Computed values

r²SCAN run on Mo2NbTa6 (C2/m) finished: V/N = 17 Å^3/atom
r²SCAN+rVV10 run on C6H18CoHgN4Sb2Se5 (P-1) finished: V/N = 12 Å^3/atom; vs measured: volume 12.55 Å³/atom (296 K, diffraction)